trigonal Cd<sub>3</sub>Se<sub>2</sub>Te (P3m1, no. 156) by HSE06 (remark: without LO-TO splitting) -> highest phonon wavenumber at q = 0 (without LO–TO splitting) 195 cm^-1
CdIn2SiO6 (R-3) by PET-OMAD-S (machine-learned potential) (remark: without LO-TO splitting) -> highest phonon wavenumber at q = 0 (without LO–TO splitting) 714 cm^-1
cubic BAs (F-43m), +1% biaxial strain in the (110) plane by r2SCAN (remark: without LO-TO splitting) -> highest phonon wavenumber at q = 0 (without LO–TO splitting) 694 cm^-1 [measured: unstrained BAs (zinc blende, F-43m): highest zone-centre phonon 698 cm⁻¹ (single crystal, 294 K, Raman spectroscopy)]
alpha-OPb, +3% [001] uniaxial strain by r2SCAN+rVV10 (remark: without LO-TO splitting) -> highest phonon wavenumber at q = 0 (without LO–TO splitting) 422 cm^-1